DFT results

[PET-OMat-S+D3(BJ) (machine-learned potential)] SbF3 (Cmcm): atomic volume = 14 Å3/atom [measured: SbF3 (Ama2): volume 16.76 Å³/atom (diffraction)]
[r²SCAN] Sr2TiPbO6 (strontium titanium lead oxide) (Fm-3m), on the lattice of Ba2TiPbO6: calculated bandgap = 1.9 eV
[r²SCAN] La3Zn2 (I4/mmm): minimum optical phonon frequency ω_min at the Γ point (imaginary modes negative) = 55.04 1/cm
[r²SCAN+SOC] Ba3P2O2Se6 (P-3m1), +1.5% biaxial strain in the (0001) plane, other dimensions held: calculated bandgap = 1.5 eV
[AM05] Co2PtNi (I4/mmm), -3% biaxial strain in the (100) plane: total magnetic moment per atom = 1.2 Bohr magnetons per atom
[GGA-PBEsol] ordered Mg0.5Zn0.5GeAs2 (I-4): bulk modulus B0 = 62 GPa
[LDA (VWN)] VZn3 (Pm-3m): calculated bandgap = 0.0 eV
[WC] V2Sn (I4/mmm), -1% biaxial strain in the (100) plane: density of electronic states g(E) within roughly 0.2 eV on either side of the Fermi level = 0.692 states/eV per atom, mean Fermi velocity ⟨vF⟩ = 3.147 10⁵ m/s
[r²SCAN] ordered La2GaSi0.5Ge2.5 (C2): density of electronic states g(E) within roughly 0.4 eV on either side of the Fermi level = 0.394 states/eV per atom, highest phonon frequency at q = 0 for the cell used in the calculation = 344.9 1/cm
[PET-OMat-S+D3(BJ) (machine-learned potential)] Ga2Al3P5 (I-4m2): E_form = -0.5 eV/atom
[PET-OMat-S (machine-learned potential)] SrTiN2 (P4/nmm) (remark: without LO-TO splitting): highest Γ-point phonon frequency = 800 1/cm
[B3LYP+SOC] Sn7S5Se2 (R-3m): atomic volume = 27 Å3/atom
[HSE] BaCaBi2O4I2 (Amm2): calculated bandgap = 3.8 eV
[N12] half-Heusler BiIrHf: E_form = -0.5 eV/atom
[r²SCAN] Ti-Pt-Cu compound TiPtCu2 (I4/mmm): phonon-limited basal-plane resistivity at 300 K = 37.31 μΩ·cm, phonon-limited resistivity along the c axis at 300 K = 89.97 μΩ·cm, electron-phonon coupling parameter = 0.829, mean free path le of conduction electrons at 300 K = 4.230 nm
[vdW-DF-cx] Nb3Mo4Cu (I4/mmm) (remark: doubtful: it includes the strain energy of another functional's geometry): E_form = 0.1 eV/atom
[DFT-LDA] Ni2Ga2Si (P-3m1) (remark: without LO-TO splitting): highest Γ-point phonon frequency = 350 1/cm
[rVV10] Hf2PtSe6 (P-3m1): C44 = 13.04 GPa, Voigt-Reuss-Hill Poisson ratio ν_VRH = 0.241
[HSE] Sc-Mn-Pb compound Sc3MnPb2 (P-3m1): E_form = -0.3 eV/atom
[r²SCAN] Ti2In2N (titanium indium nitride) (R-3m): E_form = -0.9 eV/atom
[GLLB-SC] ordered Zn0.5Cd0.5S0.5Se0.5 (Cm), +0.5% biaxial strain in the (001) plane: calculated lowest direct bandgap = 2.125 eV [measured: Zn0.5Cd0.5S0.5Se0.5 (wurtzite, P63mc): band gap 2.43 eV (film, 300 K, optical transmission)]
[r²SCAN] PbNa2GeTe3Se (Cm): average distance from Se to the nearest atom = 2.363 Å, average distance from Te to the nearest atom = 2.605 Å
[HSE] Ti-Mo-Pt compound Ti2MoPt (P4/mmm): atomic volume = 15 Å3/atom
[PET-OMAD-S (machine-learned potential)] millerite (NiS) (R3m): bulk modulus B0 = 143 GPa [measured: bulk modulus 111 GPa (single crystal, single-crystal X-ray diffraction to 34.7 GPa)]